Computed values

formula; symmetry; case; functional; remark; result; experimental value
SnGeS₃Se; P1, #1; +3% biaxial strain parallel to (001), zero out-of-plane strain; rSCAN; -; computed band gap 2.34 eV; -
PbZrN₂; P3m1, #156; at 4.5 GPa; PBE+D3(BJ); -; volume 18.0 Å³ per atom; -
RbYS2; R-3m; +2% biaxial strain in the (11-20) plane; DFT (PBEsol); -; lowest optical phonon at the zone centre (negative if imaginary) 68.54 cm⁻¹; -
HfCoNi₂Si₄; Pm, #6; under uniaxial strain of +1.6% in the [100] direction, other dimensions fixed; DFT (PBE); -; "mean distance to the nearest neighbour 2.361 Å; shortest distance from Hf to its first shell of neighbours 2.736 Å; longest distance from Hf to its first shell of neighbours 3.448 Å"; -
TiTa4NbC6; P3m1; -; DFT (PBEsol); -; formation energy -0.72 eV per atom; -
face-centered cubic Al; -; -; PW91; -; density of states within about 0.2 eV of the Fermi level 0.383 states/eV per atom; -
TiNi₂Al; Fm3̄m, #225; -; DFT (PBE); -; "lattice constant a 5.896 Å; density 6.231 g/cm³; mean distance to the nearest neighbour 2.553 Å"; a = 5.87 Å, density 6.38 g/cm³ (DO3)
Na₂Ti₂VO₇; P2₁/m, #11; -; DFT (r2SCAN); -; largest spin moment on one atom 1.010 μB; -
WTiSSe₃; P3m1, #156; -4.5% biaxial strain parallel to (0001), zero out-of-plane strain; PBE+D3(BJ); -; "mean distance to the nearest neighbour 2.471 Å; shortest distance from Se to its first shell of neighbours 2.500 Å; longest distance from Se to its first shell of neighbours 2.522 Å"; -
V2HfSi; Fm-3m; +1% uniaxial strain along [001]; MACE-MPA-0 (machine-learned potential); -; volume 14.9 Å³ per atom; -
Al₈P₇As; R3m, #160; -; GFN1-xTB (tight binding); -; volume 21.5 Å³ per atom; -
Nb2TiMoO8; Cm; -; PET-OMat-S (machine-learned potential); "not the ground state; without LO-TO splitting"; highest zone-center phonon frequency 816 cm⁻¹; -
WMoGe₂Si₂; P4/mmm, #123; -; DFT (PBE); -; density of states within about 0.2 eV of the Fermi level 0.142 states/eV per atom; -
Ga4AsPSb2; Pm; -; DFT (PBE); -; lowest optical phonon at the zone centre (negative if imaginary) 49.35 cm⁻¹; -
KCoO₂; I4̄, #82; (001) biaxial strain, ε = +1.5%; DFT (PBE); -; "largest spin moment on one atom 2.168 μB; energy relative to the unstrained cell 1.513 meV/atom; mean in-plane stress, positive in tension 1.194 GPa"; -
WMn; Cmmm, #65; +2.25% shear, axes [100] and [001]; vdW-DF-cx; -; net magnetic moment 0.62 μB per atom; -